DFT-PBEsol run on Ti4Si3Ge in Pmmm finished: average DOS within approximately ±0.4 eV of the Fermi level = 0.621 states/eV per atom
hybrid DFT (HSE06) run on Si3H, two-dimensional (2D) nanosheet, Br substitution at the outermost H sites finished: theoretical lowest direct band-gap energy E_dir = 2.316 eV
DFT-PBE run on rock-salt SnSe in Fm-3m, (110) surface, 4.2 Å film (remark: doubtful: it includes the strain energy of another functional's geometry) finished: surface energy σ = 0.16 J/m2
DFT-PBEsol run on tausonite (SrTiO3) finished: atomic volume = 11.8 Å3/atom [experiment: volume = 11.85 Å³/atom (diffraction)]
LAK run on HfWC in P3m1, neutral missing C atom (VC), 27-site supercell, all Δμ = 0 relative to the elemental phases (remark: doubtful: it includes the strain energy of another functional's geometry) finished: formation energy E_f = 2.75 eV
DFT-PBE run on MnCl3 in P3212, sheet, 2 layers (remark: not the ground state) finished: electron affinity = 6.16 eV
rev-vdW-DF2 run on SnGeS4 in I41/a, two-dimensional (2D) nanosheet, 2 layers thick finished: ionization energy = 5.71 eV
hybrid DFT (HSE06) run on scrutinyite-type SnO2(100), film thickness 4.8 Å finished: theoretical lowest direct band-gap energy E_dir = 2.647 eV [experiment: SnO2 (Pbcn): band gap = 3.79 eV (film, (100) face, optical transmittance)]
DFT-PBEsol run on fcc Cu, Ni substitutional (NiCu), 1/27 substitution finished: a-axis lattice constant = 3.555 Å, ⟨d⟩ from the doped site to its 12 NNs = 2.505 Å, ΔV/V (per-atom volumes) = -0.271 %
WC run on CuCrS2(11-20) in R3m, film thickness 6.9 Å finished: magnetic moment per atom = 0.75 Bohr magnetons per atom
PBE+D3(BJ) run on α-NaS in P-62m, (10-10) surface, 17.5 Å film (remark: doubtful: it includes the strain energy of another functional's geometry) finished: surface energy σ = 0.70 J/m2
rVV10 run on TaNbW5Mo in R3m finished: average DOS within approximately ±0.4 eV of the Fermi level = 0.442 states/eV per atom
hybrid DFT (HSE06) run on Ga2Al4P2Sb3As in P1 (remark: doubtful: it includes the strain energy of another functional's geometry) finished: mixing enthalpy with respect to Cm GaAl2PAs2 and Cm GaAl2PSb2 = 6.830 meV per atom
DFT (r2SCAN) run on WMoN2 in P3m1, neutral missing N atom (VN) (next to 3 Mo and 1 W), 36-atom simulation cell finished: average DOS within approximately ±0.4 eV of the Fermi level = 0.638 states/eV per atom
HSE06@PBE run on CdZnSSe in P3m1, Te dopant on a S site (TeS), 1/9 substitution finished: theoretical widest band gap in the vicinity of the Fermi level = 1.554 eV, theoretical HOMO-LUMO gap = 1.554 eV [experiment: Cd0.5Zn0.5S0.5Se0.5 (wurtzite, P63mc): band gap = 2.45 eV (film, 300 K, optical transmission)]
DFT-PBE run on Ga5AlN4P2 in P3m1 finished: a-axis lattice constant = 3.411 Å, unit-cell parameter c = 17.06 Å
HSE06@PBE run on Ga2S2Te in I41md, neutral missing S atom (VS), 40-atom simulation cell finished: theoretical widest band gap in the vicinity of the Fermi level = 2.332 eV, theoretical HOMO-LUMO gap = 2.332 eV
hybrid DFT (HSE06) run on Ge2SbAlSe5 in P3m1, two-dimensional (2D) nanosheet, layer count 1 (remark: doubtful) finished: ionization energy = 5.89 eV
PET-OMat-S (machine-learned potential) run on Si6Ge5C in C2 finished: mixing enthalpy with respect to Imm2 SiGe and Imm2 SiC = 49.50 meV per atom
SCAN run on Mg8O7N in P4/mmm, large pair separation (remark: doubtful: it includes the strain energy of another functional's geometry) finished: pair binding energy (negative = bound) = -0.406 eV
DFT-PBEsol run on In2GaAl2Sb5(100) in Imm2, film thickness 9.1 Å finished: ionization energy = 4.64 eV
DFT (LDA) run on alpha-MoTe2, two-dimensional (2D) nanosheet, 4 layers thick (remark: doubtful) finished: mh* (harmonic average over directions) = 1.675 m0
DFT (r2SCAN) run on HfZrTi2Nb2N6 in C2 finished: formation enthalpy = -1.71 eV per atom
DFT-PBEsol run on Fe3Sn in P63/mmc, (0001) surface, 6.4 Å film finished: maximum local spin moment = 2.299 μ_B
DFT (r2SCAN) run on HfVS4 in C2/m, sheet, 2 layers finished: magnetic moment per atom = 0.17 Bohr magnetons per atom
DFT-PBEsol run on MnBi(10-10) in P63/mmc, film thickness 11.0 Å finished: surface energy σ = 0.84 J/m2
DFT (LDA) run on MgO, (001) surface slab, ~8 Å thick finished: a-axis lattice constant = 2.943 Å, mean nearest-neighbor separation = 2.074 Å, out-of-plane distance between the outermost atoms = 6.292 Å
rev-vdW-DF2 run on zinc blende CdTe in F-43m, Hg dopant on a Cd site (HgCd), 1/16 substitution (remark: doubtful: it includes the strain energy of another functional's geometry) finished: substitutional energy = 0.64 eV
HSEsol run on ilmenite-type MgGeO3(0001) in R-3, film thickness 13.8 Å finished: theoretical lowest direct band-gap energy E_dir = 5.595 eV [experiment: bulk MgGeO3 (Pbca): optical gap = 5.68 eV (polycrystal, 295 K, diffuse reflectance)]
DFT (r2SCAN) run on Cd3Zn2SeTe4 in F222 finished: mass density = 5.627 g/cm^3, mean nearest-neighbor separation = 2.684 Å, mean interatomic distance between zinc and its 4 nearest neighbouring atoms = 2.665 Å
DFT-PBEsol run on Al4Sb3Bi in Pmm2 finished: transverse wave speed cT in a polycrystalline solid = 2.407 km/s, ΘD (elastic) = 256.9 K
PET-OMat-S (machine-learned potential) run on W4Al4Bi3Sb in Imm2 finished: bulk modulus B = 130 GPa